Computed values

1. WO$_3$ (P6/mmm, no. 191): PBEsol+SOC cell volume per atom 10.6 Å³/atom [experiment: WO3 (P21/c): volume = 13.24 Å³/atom (diffraction)]
2. Chevrel-phase Mo$_3$S$_4$, uniaxial [1-100] strain of -0.75%: CHGNet 0.3.0 (machine-learned potential) cell volume per atom 19.9 Å³/atom [experiment: unstrained Mo3S4 (R-3): volume = 18.99 Å³/atom (diffraction)]
3. Ru$_2$PtAl$_4$ (R-3m, no. 166): HSE06 cell volume per atom 14.7 Å³/atom
4. BaNiO3 (P63mc), +2% biaxial strain in the (10-10) plane: PBEsol cell volume per atom 13.3 Å³/atom [experiment: unstrained BaNiO3 (P63mc): volume = 13.20 Å³/atom (diffraction)]